Calculated properties

tetragonal LiGaO2 (lithium gallate) [No. 92], keeping the LiInO2 lattice | DFT-HSE06 | calculated minimum direct energy gap: 4.417 eV; vs observed: unstrained LiGaO2 (Pna21): band gap 5.6 eV (powder, optical band gap)